La6GaFeO2 [Fm-3m, No. 225] by LDA+U (remark: not the ground state) -> volume 23.5 Å³ per atom
Mg2CdO3 [Immm, No. 71] by r2SCAN meta-GGA -> volume 10.7 Å³ per atom
Y2SbSe [C2/m] by r2SCAN meta-GGA -> volume 26.9 Å³ per atom
Zr2CdC [P63/mmc, No. 194] by optB86b-vdW -> volume 18.1 Å³ per atom
carbon subsulfide (C3S2) [Cmce, No. 64], under an applied pressure of 2 GPa by HSE06+D3 -> volume 18.8 Å³ per atom
Ga4BNP4 [R3m, No. 160] by HSE06 hybrid DFT -> volume 16.7 Å³ per atom
Mn2CoSn [F-43m, No. 216], biaxial ε∥ = -2%, (111) plane by HSE06 hybrid DFT -> volume 14.8 Å³ per atom
Al4NP2As [Pm, No. 6] by r2SCAN meta-GGA -> volume 18.0 Å³ per atom
W2MoGeC4 [P3m1], +0.5% biaxial strain in the (11-20) plane by r2SCAN+rVV10 -> volume 12.6 Å³ per atom
GaAlO3 [R3m, No. 160], under an applied pressure of 2 GPa by r2SCAN+D3(BJ) -> volume 9.6 Å³ per atom
SnGeSi [P-3m1], +3% biaxial strain in the (0001) plane by PET-OMAD-S (machine-learned potential) -> volume 26.4 Å³ per atom
Ca2SnO4 [Pbam] by r2SCAN+rVV10 -> volume 12.9 Å³ per atom [experiment: volume 13.02 Å³/atom (diffraction)]
anatase hafnia [I41/amd, No. 141], under an applied pressure of 6 GPa by r2SCAN0 -> volume 13.3 Å³ per atom [experiment: HfO2 (P21/c) at ambient pressure: volume 11.53 Å³/atom (diffraction)]
Cs2AuAs [Cmcm, No. 63], under an applied pressure of 4 GPa by GGA-PBEsol -> volume 30.0 Å³ per atom
InGa3N3As [Cm, No. 8], biaxial ε∥ = +3%, (010) plane by PET-OMat-S (machine-learned potential) -> volume 15.8 Å³ per atom
Ir4Pd [I4/m, No. 87] by PET-OMat-S (machine-learned potential) -> volume 14.6 Å³ per atom